1. α-quartz GeO2(0001) surface (space group P3221), 5.8-Å-thick slab: HSE06@PBE ionization potential 9.6 eV
2. rhombohedral AsHg2I(11-20) surface (space group R3m), 6.7-Å-thick slab: DFT (LDA) ionization potential 5.7 eV
3. rhombohedral Al2AsP(11-20) surface (space group R3m), 5.9-Å-thick slab: DFT-HSE06 ionization potential 5.9 eV
4. monoclinic Hf2SSe3 (space group Pm), two-dimensional crystal, 1L nanosheet: HSE06@PBE ionization potential 6.1 eV
5. Janus SSeSn (space group P3m1), two-dimensional crystal, 1L nanosheet: HSE06@PBE (remark: doubtful) ionization potential 6.8 eV
6. HgZnSe2 (space group P3m1), (11-20) surface, 4.1 Å film: DFT-PBEsol ionization potential 5.8 eV
7. trigonal Hg2SSe(11-20) surface (space group P3m1), 8.5-Å-thick slab: DFT-r2SCAN ionization potential 5.7 eV
8. tetragonal Ag2NaS4Sb(100) surface (space group I-42m), 9.1-Å-thick slab: HSE06@PBE ionization potential 6.1 eV
9. chalcopyrite As2CdSn(110) surface, 4.3-Å-thick slab: PBEsol+D3(BJ) ionization potential 5.3 eV
10. Bi2Te3 (space group R-3m), sheet, 2 layers: PBE+D3(BJ) ionization potential 5.0 eV; vs experiment: Bi2Te3 (R-3m): ionisation energy = 5.3 eV (photoemission threshold)
11. rhombohedral Pb4Se4SnTe(11-20) surface (space group R3m), 6.5-Å-thick slab: DFT-PBEsol ionization potential 4.5 eV
12. HfO2, (101) film, about 9 Å thick: HSE06@PBE ionization potential 8.0 eV
13. Hg2Zn3S4Se (space group R3m), (11-20) surface, 4.0 Å film: DFT-r2SCAN ionization potential 6.0 eV
14. trigonal Cd2HgS2Te(11-20) surface (space group P3m1), 4.3-Å-thick slab: DFT-r2SCAN ionization potential 5.8 eV
15. trigonal AlInN2(11-20) surface (space group P3m1), 6.6-Å-thick slab: PBE+D3(BJ) ionization potential 5.4 eV
16. monoclinic O2Zr(010) surface, 5.2-Å-thick slab: DFT-PBE ionization potential 3.9 eV
17. trigonal Ga3LiNa2S3Se3(10-10) surface (space group P31m), 5.6-Å-thick slab: DFT-PBEsol (remark: doubtful: the cells may differ in a second way, such as a distortion that only some of them made, so their differences needn't come from the stated change) ionization potential 5.4 eV
18. Sb2Se3 (space group Pnma), sheet, 1 layer: HSE06@PBE ionization potential 5.5 eV; vs experiment: Sb2Se3 (orthorhombic, Pbnm setting, Pnma): ionisation energy = 5.13 eV ((100) face, XPS valence band edge and secondary electron cut-off)
19. orthorhombic AgInS2(010) surface, 12.3-Å-thick slab: WC ionization potential 5.8 eV
20. rhombohedral InTe (space group R3m), two-dimensional crystal, 2-layer slab: HSE06@PBE ionization potential 5.2 eV
21. zinc-blende GaAs (space group F-43m), (110) surface, 8.0 Å film: PBEsol+D3(BJ) ionization potential 5.0 eV; vs experiment: ionisation energy = 5.56 eV ((110) face)
22. orthorhombic CuO2Sr(001) surface, 8.0-Å-thick slab: DFT (LDA) ionization potential 4.0 eV
23. rhombohedral AlGaP2(11-20) surface (space group R3m), 7.7-Å-thick slab: HSE06@PBE ionization potential 6.0 eV
24. Pt3SeS5 (space group R3), sheet, 2 layers: optB88-vdW (remark: doubtful) ionization potential 5.7 eV